DFT results

We ran DFT-PBE on VNa₃As₂Cl₂ (space group Fmm2, No. 42) (at 1 GPa) and found that its mean electron effective mass is 0.75 electron masses. We ran DFT-HSE06 on a 2D sheet of GeZrBi₂Br₂ (in the HfZrBi₂Br₂ lattice) and found that its theoretical band gap is 0.0 eV. We ran DFT-r2SCAN on Li₃Ge₂ (space group P4/mbm, No. 127) and found that its density is 3.317 g/cm³, its mean distance to the nearest neighbour is 2.604 Å, its lattice constant a is 7.245 Å and its mean distance from the Li site to its first shell of neighbours is 2.729 Å. In the lab, unstrained SiC (6-layer polytype, P63mc) shows a volume of 10.36 Å³/atom (diffraction). We ran GFN1-xTB (tight binding) on 6H-silicon carbide (space group P6₃mc, No. 186) (+0.5% biaxial strain parallel to (0001)) and found that its volume is 11 Å³ per atom. We ran B3LYP on In₅P₄As (space group R3m, No. 160) and found that its theoretical smallest direct gap is 1.008 eV. When Mo₂CsO₆ (space group Fd3̄m, No. 227) is calculated with PET-OMat-S (machine-learned potential), the volume is 16 Å³ per atom. We ran PBEsol+D3(BJ) on Mg₅S₄Se (space group I4̄m2, No. 119) and found that its mean electron effective mass is 0.24 electron masses. When a 2D sheet of NbSe₂ (niobium diselenide) is calculated with CHGNet 0.3.0 (machine-learned potential), the mean in-plane Young's modulus of the sheet is 30.94 N/m. We ran DFT-PBEsol on MgZnNF (space group P-6m2) and found that its bulk modulus is 119 GPa. When Ti₂CaSrO₆ (space group I4mm, No. 107) is calculated with DFT-PBE, the formation energy is -3.1 eV per atom. We ran DFT-PBE on Sn₂Pb₂SeSTe₂ (space group Pm, No. 6) (+1% biaxial strain parallel to (001)) (remark: doubtful: the gap is so narrow that the bands may be inverted) and found that its mean electron effective mass is 0.13 electron masses. We ran DFT-PBE on CoZr₂Ge₄ (space group Cmcm, No. 63) and found that its volume is 17 Å³ per atom. Experiment gives RbCl (Fm-3m) a volume of 35.63 Å³/atom (diffraction). We ran SevenNet-l3i5 (machine-learned potential) on rock-salt rubidium chloride (space group Fm3̄m, No. 225) and found that its volume is 37 Å³ per atom. We ran SevenNet-0 (machine-learned potential) on CuCo (space group P6₃/mmc, No. 194) and found that its volume is 11 Å³ per atom. We ran SevenNet-l3i5 (machine-learned potential) on Nb₂MgLi₂O₇ (space group I4/mmm, No. 139) (remark: without LO-TO splitting) and found that its highest zone-center phonon frequency is 751 cm⁻¹. We ran DFT-r2SCAN on Ba2BiTaO6 (space group Pmm2) and found that its mean electron effective mass is 1.18 electron masses. We ran DFT-PBEsol on HfMoP2 (space group Imm2) (-0.8% uniaxial strain along [001]) and found that its theoretical band gap is 0.0 eV. We ran DFT-PBE on SnZrBa₂O₆ (space group P4/mmm, No. 123) (ordered P4/mmm structure with 33% unlike-atom pairs) and found that its density is 6.510 g/cm³ and its mean distance to the nearest neighbour is 2.263 Å. We ran revPBE on PtAgMo₆ (space group Pm3̄, No. 200) and found that its formation energy is 0.1 eV per atom. We ran DFT-PBEsol on CdSe (space group P63/mmc) (on the lattice of CdS) and found that its elastic constant C44 is 27.05 GPa. In the lab, TiS2 (P-3m1) shows a bulk modulus of 45.9 GPa (by x-ray diffraction under pressure). We ran DFT (LDA) on c-titanium(IV) sulfide and found that its bulk modulus is 62 GPa. We ran DFT-PBEsol on HfBaSi₃O₉ (space group P6̄c2, No. 188) (+1.6% biaxial strain parallel to (0001)) (remark: doubtful) and found that its hole mass (harmonic mean over directions) is 2.776 m_e. We ran DFT-PBEsol on Ag₂AuTi (space group P4/mmm, No. 123) and found that its net magnetic moment is 0.2 μB per atom. When AlBi₂ScO₆ (space group R3, No. 146) (+3% biaxial strain parallel to (0001)) is calculated with SCAN (remark: doubtful), the hole mass (harmonic mean over directions) is 2.399 m_e.